SrAg2F8 (I422) by HSE06 -> V/N 16.6 Å^3/atom
tetragonal perovskite strontium hafnate, 3 GPa by r2SCAN -> V/N 13.4 Å^3/atom
InSb (Pmna), +3% uniaxial strain along [001] by HSE06 -> V/N 28.4 Å^3/atom; vs measured: unstrained InSb (F-43m): volume = 34.12 Å³/atom (diffraction)
Mn3Co4 (I4mm) by MEAM (force field) -> V/N 11.4 Å^3/atom